Computed values

Within PBEsol, ordered Al₀.₅Ga₁.₅NP (space group No. 156) (+0.8% equibiaxial strain in (0001)) is found to have an out-of-plane strain normal to (0001) of -0.391 %.

Within PBE, AgCaLaTeO₆ (space group No. 216) (remark: without LO-TO splitting) is found to have an ω_max(Γ) of 653 cm^-1.

GeC₃Si₆ (space group No. 8) (+2% equibiaxial strain in (001), other strain components zero) was studied in GFN1-xTB (tight binding), where its E_strained − E_unstrained equals 11.15 meV/atom and its ⟨σ_∥⟩ (tension positive) equals 5.571 GPa.

Within revTPSS, VNbN₂ (space group No. 123) is found to have a volume of 10.1 Å³/atom.

Within MEAM (force field), NiAl₇ (space group No. 139) (+2.4% equibiaxial strain in (001)) is found to have a volume of 15.5 Å³/atom.

Within rev-vdW-DF2, ThIr₂Si₂ (space group No. 129) (+3% equibiaxial strain in (001), other strain components zero) is found to have a near-Fermi-level density of states (DOS, window half-width ≈ 0.2 eV) of 0.523 states/eV per atom.

Within PBEsol, FePd (space group No. 221) (remark: not the ground state) is found to have a total magnetic moment per atom of 1.70 μB per atom. Experiment gives FePd (alloy, Fm-3m) a saturation moment per atom of 1.685 μB (magnetic induction).

BAlPSb (space group No. 160) (pressurized to 4 GPa) was studied in RPBE+SOC, where its near-Fermi-level density of states (DOS, window half-width ≈ 0.2 eV) equals 0.305 states/eV per atom and its average v_F equals 9.412 10⁵ m/s.

Li₂TiWO₆ (space group No. 146) was studied in PBE, where its heat of formation equals -2.49 eV atom⁻¹.

Within PBEsol, ScAuO₂ (space group No. 166) (pressurized to 10 GPa) is found to have a volume of 12.7 Å³/atom.

Within PBE, Fe₃Mn₂Ni₇ (space group No. 47) is found to have a mass per unit volume of 8.275 g/cc, an average distance from each atom to its closest neighbor of 2.503 Å, a lattice parameter along the a axis of 3.524 Å, a b of 3.589 Å, a cell parameter along the c axis of 10.92 Å and a Mn-site bond length averaged over the 12 nearest neighbours of 2.549 Å.

SiO2 (space group P6322) (+2.4% biaxial strain in the (10-10) plane) was studied in WC, where its calculated bandgap equals 5.42 eV. In experiments on unstrained SiO2 (amorphous, fused silica), the band gap is 9.0 eV (298 K).

Within AM05, ordered Hf₀.₂₅Ti₀.₇₅S₂ (space group No. 121) (remark: doubtful: the gap is so narrow that the bands may be inverted) is found to have an orientationally averaged effective hole mass (harmonic average) of 0.340 m0.

Within r²SCAN, SrSi₂ (space group No. 164) is found to have a lowest zone-center optical phonon frequency (negative if imaginary) of 152.4 cm^-1.

Within PBEsol, ordered Sn₀.₁₂₅Si₀.₈₇₅C (space group No. 156) (+2.4% equibiaxial strain in (0001)) is found to have a volume of 11.5 Å³/atom.

CrMoN₂ (space group No. 156) was studied in PET-OMat-S (machine-learned potential) (remark: without LO-TO splitting), where its ω_max(Γ) equals 623 cm^-1.

MgCu₂ (space group No. 227) was studied in PBE, where its near-Fermi-level density of states (DOS, window half-width ≈ 0.2 eV) equals 0.409 states/eV per atom.

CoNi₃Si₈ (space group No. 221) was studied in PBE, where its volume equals 13.2 Å³/atom.

Within PBEsol, RuRhCo₂Al₄ (space group No. 25) (+1% strain applied along the [001] axis) is found to have a maximum first-shell bond length around cobalt of 2.927 Å and an average Poisson strain of -0.228 %.

Within PBE, a 2D slab of LiScCl₄ is found to have a lowest zone-center optical phonon frequency (negative if imaginary) of 93.44 cm^-1.

Within PBEsol, ordered Ga₀.₅In₀.₂₅Al₀.₂₅P (space group No. 156) (P3m1 ordering, 10% unlike pairs) is found to have a mass per unit volume of 3.921 g/cc, an average distance from each atom to its closest neighbor of 2.381 Å, a lattice parameter along the a axis of 3.915 Å and a cell parameter along the c axis of 25.85 Å.

Within HSE06@PBE, LiBeAs (space group No. 129) (+1.5% equibiaxial strain in (110)) is found to have a calculated smallest direct gap of 1.947 eV.

InAlP2 (space group P3m1) (+1% biaxial strain in the (0001) plane) was studied in GW (G0W0@PBE), where its calculated smallest direct gap equals 1.869 eV. Experimentally, In0.5Al0.5P (zincblende random alloy, F-43m) has a smallest direct gap of 2.6 eV (film, low-temperature optical absorption).

Within r²SCAN, KYHf₂O₆ (space group No. 38) is found to have a mass per unit volume of 7.074 g/cc, an average distance from each atom to its closest neighbor of 2.131 Å, a lattice parameter along the a axis of 8.183 Å, a b of 5.706 Å, a cell parameter along the c axis of 5.841 Å and an Y-site bond length averaged over the 11 nearest neighbours of 2.738 Å.

TiZn₂ (space group No. 227) was studied in LDA, where its C44 equals 95.70 GPa, its largest local magnetic moment (spin contribution) equals 0.711 μ_B, its Poisson's ratio (Hill) equals 0.243, its v_L (polycrystal) equals 6.214 km/s, its S-wave velocity of the polycrystalline material equals 3.621 km/s and its Debye temperature from elastic wave velocities equals 497.1 K.

Nb3CN2 (space group Pmmn) (-3% biaxial strain in the (001) plane) was studied in SCAN, where its volume equals 10.8 Å³/atom.

Within SCAN, W3MoSi8 (space group C2/m) (at 8 GPa) is found to have a near-Fermi-level density of states (DOS, window half-width ≈ 0.4 eV) of 0.087 states/eV per atom.

Au₂AgSn (space group No. 187) was studied in PBE+D3(BJ), where its calculated bandgap equals 0.00 eV.

Sn2GeSi (space group P-4m2) was studied in r2SCAN+rVV10, where its Voigt–Reuss–Hill shear modulus equals 39.15 GPa, its VRH Young's modulus equals 97.13 GPa, its C11 equals 121.0 GPa, its C12 equals 22.50 GPa and its C13 equals 43.74 GPa.

ordered InGa₀.₅Al₀.₅Se₃ (space group No. 187) (pressurized to 0.5 GPa) was studied in PBEsol, where its lattice parameter along the a axis equals 4.160 Å, its cell parameter along the c axis equals 16.09 Å, its mass per unit volume equals 5.511 g/cc, its average distance from each atom to its closest neighbor equals 2.559 Å, its shortest center-to-vertex distance in the In coordination polyhedron equals 2.785 Å and its maximum first-shell bond length around indium equals 2.795 Å.

Ba₂LaSbO₆ (space group No. 148) was studied in MACE-MPA-0+D3(BJ) (machine-learned potential), where its heat of formation equals -2.88 eV atom⁻¹.

Within HSE06, a 2D slab of GeSSe (remark: doubtful: the step to a band edge, which was taken from another method's bands, may not hold here) is found to have a calculated bandgap of 0.70 eV.